VS (P63/mmc): calculated and measured properties

Volume. Calculations give 15.67 Å³/atom with r²SCAN and 15.46 Å³/atom with r²SCAN+rVV10. Experiment gives 14.21 Å³/atom (diffraction).

Formation energy. Calculations give -1.338 eV/atom with r²SCAN+rVV10 and -1.319 eV/atom with r²SCAN. Experiment gives -188 kJ/mol, or -0.974 eV/atom (formation enthalpy, B8, 298 K).

Density. Calculations give 4.4 g/cm³ with r²SCAN and 4.46 g/cm³ with r²SCAN+rVV10. Measurements give 4.89 g/cm³ (hexagonal, theoretical density).